Calculated properties

ordered Mg0.25Zn0.75S0.5Se0.5(11-20) surface (space group P3m1, trigonal), 8.0 Å film by DFT (r2SCAN) -> theoretical lowest direct bandgap 2.842 eV
Mn2SnW (space group Fm-3m, cubic) by LAK (remark: doubtful: a missing or small moment may come from starting with too little spin, or none) -> DOS within ~0.4 eV of E_F 0.200 states/eV per atom
Mo (space group Im-3m, cubic) by DFT-PBEsol -> DOS within ~0.4 eV of E_F 0.639 states/eV per atom
AgGaTe2 (space group I-42d, tetragonal) by PET-OMAD-S+D3(BJ) (machine-learned potential) -> volume per atom 29 Å^3/atom [measured: volume 29.51 Å³/atom (diffraction)]
Ge2Sc2Se5 (space group P-3m1, trigonal) by PET-MAD-S 1.6 (machine-learned potential) (remark: doubtful: it includes the strain energy of another functional's geometry) -> formation energy -1.1 eV/atom
BaBrCuO2Sr(11-20) surface (space group R3m, rhombohedral), 4.1 Å film by hybrid DFT (HSE06) -> ionization energy 4.2 eV
GeSSb2Te3 (space group R3m, rhombohedral), two-dimensional crystal, 1 layer by DFT (r2SCAN) (remark: doubtful) -> electron affinity χ 4.2 eV
Ta2W(010) surface (space group Fmmm, orthorhombic), 9.2 Å film by DFT-PBEsol -> vacuum work function 4.9 eV